Sr2Ga2Al2TeS7 [Cm], +2.4% uniaxial strain along [100]
functional: r²SCAN
atomic volume: 25.3 Å3/atom

tetragonal LiSr2PO [P4/mmm]
functional: SG4
VRH shear modulus G: 45.48 GPa
Young's modulus E in the Hill approximation: 108.8 GPa
elastic tensor component C11: 140.0 GPa
elastic tensor component C12: 29.11 GPa
elastic tensor component C13: 25.82 GPa
elastic tensor component C33: 101.7 GPa

monoclinic YNbS4 [C2/c]
functional: r²SCAN
mean radius of the first coordination shell around the sulfur site: 2.400 angstrom

rhombohedral ordered Cd0.2Zn0.8Te [R3m]
functional: HSE
atomic volume: 30.2 Å3/atom

hexagonal VIrCo [P63/mmc], (0001) biaxial strain, ε = -0.75%
functional: GGA-PBEsol
atomic volume: 12.0 Å3/atom

trigonal ordered Rb0.5Na0.5ZnAs [P-3m1]
functional: TASK
calculated lowest direct bandgap: 1.756 eV

orthorhombic Au2Si [Cmc21]
functional: GGA-PBEsol
atomic volume: 17.9 Å3/atom

tetragonal Ti4PtCu [P4/mmm]
functional: r2SCAN+SOC
atomic volume: 15.6 Å3/atom

hexagonal zinc sulfide [P63mc], (0001) biaxial strain, ε = +1%
functional: r²SCAN
atomic volume: 19.8 Å3/atom
measured: unstrained ZnS (16-layer polytype, P63mc): volume = 19.78 Å³/atom (diffraction)

monoclinic Sc4N2O3 [C2/m]
functional: r²SCAN
remark: without LO-TO splitting
ω_max(Γ): 774 cm-1

MoCu4 [R-3m]
functional: r²SCAN
atomic volume: 12.5 Å3/atom

half-Heusler NbIrGe [F-43m]
functional: HSE
electron effective mass: 0.26 mₑ

trigonal ordered Mg0.25Hg0.125Zn0.625Te [P3m1]
functional: GGA-PBEsol
bulk elastic modulus: 45 GPa

tetragonal ordered PbS0.2Se0.6Te0.2 [I4mm], uniaxially strained by -0.75% along [001]
functional: GFN1-xTB (tight binding)
remark: without LO-TO splitting
ω_max(Γ): 264 cm-1

tetragonal aluminum monoxide [I4/mmm]
functional: PBEsol+D3(BJ)-ATM
atomic volume: 12.7 Å3/atom

monoclinic silica [P21], external pressure of 8 GPa
functional: r²SCAN
calculated lowest direct bandgap: 6.720 eV
measured: SiO2 (P42/mnm) at ambient pressure: optical gap = 8.75 eV (single crystal, 290 K, optical absorption threshold)

tetragonal LuMgNO [P4/mmm], +3% biaxial (110) strain at constant perpendicular cell length
functional: HSE
calculated electronic band gap: 2.19 eV

tetragonal MnPt8 [I4/mmm]
functional: HSE
calculated electronic band gap: 0.00 eV

orthorhombic Ga5N2As3 [Imm2]
functional: GGA-PBEsol
atomic volume: 17.4 Å3/atom

trigonal SrOs2O6 [P-31m], (0001) biaxial strain, ε = +1%
functional: LDA
atomic volume: 13.4 Å3/atom

Hf2CS MAX phase [P63/mmc]
functional: SOGGA
density of states within about 0.2 eV of the Fermi energy: 0.174 states/eV per atom

orthorhombic Ba2Au4ZnGaIn2 [C222]
functional: MACE-MPA-0 (machine-learned potential)
lowest optical-branch frequency at the BZ center (negative for an imaginary mode): 25.18 cm-1

tetragonal MnFe2Ni [I4/mmm], (001) biaxial strain, ε = +1%
functional: PET-OMat-S (machine-learned potential)
atomic volume: 11.4 Å3/atom

Cd5HgSe4Te2 [P3m1]
functional: GGA-PBEsol
atomic volume: 30.2 Å3/atom

tetragonal CuAl [P4mm]
functional: GGA-PBEsol
density of states within about 0.2 eV of the Fermi energy: 0.307 states/eV per atom

VRuCuAu [Pmmm]
functional: r²SCAN
remark: doubtful
crystal density: 12.27 g/cm³
⟨dNN⟩: 2.574 angstrom
lattice parameter a: 3.543 angstrom
cell length b: 3.734 angstrom
unit-cell parameter c: 4.221 angstrom
mean bond length between the Cu site and its 12 nearest neighbours: 2.716 angstrom

BaB2SiO6 [R-3]
functional: r2SCAN50
calculated electronic band gap: 10.15 eV

tetragonal Zr2AuAg [P4/mmm]
functional: HISS
density of states within about 0.2 eV of the Fermi energy: 0.884 states/eV per atom
mean Fermi velocity ⟨vF⟩: 5.374 10⁵ m/s

cubic ordered BaZr0.5Ti0.5O3 [Fm-3m], uniaxially strained by -1.5% along [111]
functional: MACE-MPA-0 (machine-learned potential)
strain energy: 2.338 meV atom⁻¹
σ (uniaxial, tension positive): -3.533 GPa

tetragonal BaCu2O2 [I41/amd]
functional: r²SCAN
calculated electronic band gap: 1.58 eV

rhombohedral Ba2BiNbO6 [R-3], (0001) biaxial strain, ε = +1%
functional: HISS
calculated lowest direct bandgap: 3.679 eV
measured: Ba2BiNbO6 (double perovskite, R-3): smallest direct gap = 3.24 eV (film, UV-vis transmission and reflection)

LaFe2In2B [P4/mmm]
functional: r²SCAN
crystal density: 7.923 g/cm³
⟨dNN⟩: 2.397 angstrom
lattice parameter a: 4.109 angstrom
unit-cell parameter c: 6.096 angstrom
mean bond length between the Fe site and its 2 nearest neighbours: 2.055 angstrom